DFT results

[r2SCAN meta-GGA] rhombohedral Li2SnTeO6 (space group R3, #146): atomic volume = 10.3 Å3/atom [experiment: Li2SnTeO6 (Pnn2): volume = 10.89 Å³/atom (diffraction)]
[PET-OMAD-S (machine-learned potential)] CsNiCl3-type cesium cadmium bromide, uniaxial strain ε = +1% along [0001]: atomic volume = 33.9 Å3/atom [experiment: unstrained CsCdBr3 (P63mc): volume = 34.87 Å³/atom (293 K, diffraction)]
[DFT (PBEsol)] orthorhombic In2GaSb3 (space group Imm2, #44): atomic volume = 32.5 Å3/atom
[MACE-MPA-0 (machine-learned potential)] orthorhombic Y2Re4SiGeC2 (space group Amm2, #38), -2.4% isotropic strain within the (001) plane: atomic volume = 15.6 Å3/atom
[DFT (PBEsol)] monoclinic YScSi2O7 (space group C2, #5), +2% isotropic strain within the (010) plane: atomic volume = 12.3 Å3/atom
[PET-OMat-S (machine-learned potential)] orthorhombic Co3Cu3Ni2 (space group Pmm2, #25): atomic volume = 11.2 Å3/atom
[DFT (PBE)] tetragonal As2OTe2 (space group P4/nmm, #129): atomic volume = 23.4 Å3/atom
[PET-OMAD-S (machine-learned potential)] NbW2CN2 (space group P-6m2): atomic volume = 10.4 Å3/atom
[r2SCAN+D4] monoclinic BiSbS3 (space group C2, #5): atomic volume = 26.2 Å3/atom
[r2SCAN meta-GGA] TiWO5 (space group Amm2), +2.4% biaxial strain in the (010) plane: atomic volume = 13.4 Å3/atom
[r2SCAN meta-GGA] Sn7Si (space group P3m1): atomic volume = 33.2 Å3/atom
[BKS (force field)] quartz (silica) (space group P3_221, #154), uniaxial strain ε = +2.25% along [0001]: atomic volume = 12.9 Å3/atom [experiment: unstrained SiO2 (P3221): volume = 12.55 Å³/atom (diffraction)]
[PET-MAD-S 1.6+D3(BJ) (machine-learned potential)] cubic K2TaNbO6 (space group Fm-3m, #225), at 2.5 GPa: atomic volume = 12.5 Å3/atom
[WC] tetragonal HfZrSi2O8 (space group I-4m2, #119), at 15 GPa: atomic volume = 10.2 Å3/atom
[DFT (PBE)] rhombohedral InBPSb (space group R3m, #160): atomic volume = 22.3 Å3/atom
[SevenNet-0 (machine-learned potential)] trigonal Ga4PAs3 (space group P3m1, #156): atomic volume = 23.0 Å3/atom
[DFT-LDA] cubic RbBiO3 (space group Pm-3m, #221): atomic volume = 15.3 Å3/atom
[PET-OMAD-S (machine-learned potential)] trigonal In4GaSc3N8 (space group P3m1, #156): atomic volume = 14.5 Å3/atom
[DFT (PBE)] tetragonal Cu2GaAlTe4 (space group I-4, #82): atomic volume = 28.3 Å3/atom
[MACE-MPA-0 (machine-learned potential)] vacancy-ordered double perovskite cesium hexachloromolybdate(IV) (space group Fm-3m, #225): atomic volume = 34.8 Å3/atom [experiment: volume = 29.58 Å³/atom (293 K, diffraction)]
[PET-MAD-S 1.6 (machine-learned potential)] rhombohedral In4NPSb2 (space group R3m, #160), at 1 GPa: atomic volume = 26.8 Å3/atom
[PET-MAD-S 1.6 (machine-learned potential)] half-Heusler TiPtGe: atomic volume = 17.5 Å3/atom
[PBEsol+D3] rock salt cesium fluoride: atomic volume = 25.8 Å3/atom [experiment: volume = 27.11 Å³/atom (diffraction)]
[r2SCAN+rVV10] hexagonal boron nitride: atomic volume = 8.9 Å3/atom [experiment: volume = 9.04 Å³/atom (diffraction)]